Calculated properties

With HSE06, we obtain for the (110) surface of MgZnS2 (I-42d) (9.8 Å film) a computed smallest direct gap of 3.979 eV.

Calculations on LaCoN3 (P-1, triclinic) with HISS+SOC yield a computed smallest direct gap of 2.061 eV.

With HSE06+D3(BJ), we obtain for Mo5Se9Te (Cm) a computed smallest direct gap of 1.879 eV. In the lab, MoSe1.8Te0.2 (alloy, P63/mmc) shows an optical gap of 1.49 eV (1 layer, photoluminescence peak).

With HSE06, we obtain for BaSF (C2/m) a computed smallest direct gap of 3.690 eV. As measured, it has a band gap of 2.7 eV (optical reflectance).

Calculations on the (110) surface of Cd2SeTe (I-42d, tetragonal) (thickness t = 8.9 Å) with HSE06 yield a computed smallest direct gap of 2.186 eV.

With rev-vdW-DF2, we obtain for the (001) surface of LiTlHgTe2 (C2/m, monoclinic) (thickness t = 9.1 Å) a computed smallest direct gap of 1.286 eV.

Calculations on ZrRuFeSn (F-43m) with r2SCAN yield a computed smallest direct gap of 0.314 eV.

With PBEsol, we obtain for In2AlP3 (Cm, monoclinic) a computed smallest direct gap of 1.268 eV.

Calculations on the (11-20) surface of Zn5SSe3Te (R3m, rhombohedral) (thickness t = 8.0 Å) with HSE06 yield a computed smallest direct gap of 2.730 eV.

With sX-LDA, we obtain for the (100) surface of K4AgCl5 (I4, tetragonal) (thickness t = 14.3 Å) a computed smallest direct gap of 4.658 eV.

Calculations on the (11-20) surface of BaMg2Zn2Ge2 (R-3m, rhombohedral) (thickness t = 4.5 Å) with HISS yield a computed smallest direct gap of 0.766 eV.

Calculations on the (10-11) surface of SrOs2O6 (P-31m, trigonal) (thickness t = 10.2 Å) with HISS+SOC yield a computed smallest direct gap of 0.326 eV.

Calculations on a two-dimensional (2D) nanosheet of Al2Si2P3Br3 (P31m, trigonal) (N = 3 layers) with HSE06+D3 yield a computed smallest direct gap of 2.847 eV.

Calculations on the (100) surface of CdHg2Se2Te (Cmc21) (19.8 Å film) with HSE06 yield a computed smallest direct gap of 1.055 eV.

With HSE06, we obtain for a two-dimensional (2D) nanosheet of SnGeTe2 (Pmc21, orthorhombic) (N = 3 layers) a computed smallest direct gap of 0.684 eV.

Calculations on the (010) surface of CsBeBr3 (Cmc21, orthorhombic) (thickness t = 21.4 Å) with N12-SX (remark: doubtful: the cells may differ in a second way, such as a distortion that only some of them made, so their differences needn't come from the stated change) yield a computed smallest direct gap of 5.728 eV.

Calculations on Cs2HfCl4Br2 (C2/m, monoclinic) with OFR2 yield a computed smallest direct gap of 3.899 eV.

Calculations on the (11-20) surface of InAl3P2As2 (R3m, rhombohedral) (thickness t = 10.0 Å) with PBEsol yield a computed smallest direct gap of 1.180 eV.

Calculations on the (100) surface of CaYAgS3 (P21/m, monoclinic) (thickness t = 21.9 Å) with HSE06 yield a computed smallest direct gap of 1.685 eV.

Calculations on the (100) surface of BiSO (I4/mmm) (3.9 Å film) with HSEsol+SOC yield a computed smallest direct gap of 2.270 eV.

With HSEsol, we obtain for the (0001) surface of bismuth(III) selenide (R-3c, rhombohedral) (thickness t = 13.0 Å) a computed smallest direct gap of 1.511 eV. Measurements on bulk Bi2Se3 (tetradymite type, R-3m) find a band gap of 0.28 eV.

With HSE06, we obtain for the (100) surface of InGa3Al2N6 (C2, monoclinic) (thickness t = 9.6 Å) a computed smallest direct gap of 2.869 eV.

With HSE12, we obtain for cesium tetrabromogallate (Pnma, orthorhombic) a computed smallest direct gap of 5.144 eV.

Calculations on a two-dimensional (2D) nanosheet of Sc2CF2 (P-3m1, trigonal) (1-layer) with HSE06+D3 yield a computed smallest direct gap of 2.425 eV.

With LDA, we obtain for the (010) surface of Pb4SnSTe4 (Cm, monoclinic) (thickness t = 6.9 Å) a computed smallest direct gap of 0.341 eV.

Calculations on the (100) surface of BiGaO3 (Pnma, orthorhombic) (thickness t = 8.4 Å) with r2SCAN+D3(BJ) yield a computed smallest direct gap of 2.785 eV.

With r2SCAN, we obtain for the (110) surface of potassium tetrafluoropalladate(II) (C2/m, monoclinic) (thickness t = 10.0 Å) a computed smallest direct gap of 2.463 eV.

With LDA, we obtain for the (11-20) surface of In3GaP2Sb2 (R3m, rhombohedral) (thickness t = 8.6 Å) a computed smallest direct gap of 0.962 eV.

With HSEsol, we obtain for the (001) surface of AgBS2 (C2/c, monoclinic) (thickness t = 11.6 Å) a computed smallest direct gap of 2.931 eV.

With HSE03, we obtain for the (11-20) surface of MgSn4Te5 (R-3m, rhombohedral) (thickness t = 8.8 Å) a computed smallest direct gap of 1.361 eV.

Calculations on a sheet of ZrS2Br2 (C2/m) (1 layer) with HSE06+D3 yield a computed smallest direct gap of 2.593 eV.

With vdW-DF-cx, we obtain for the (100) surface of BaO4 (C2/c) (4.9 Å film) (remark: doubtful: the gap is so narrow that the bands may be crossed or inverted) a computed smallest direct gap of 0.060 eV.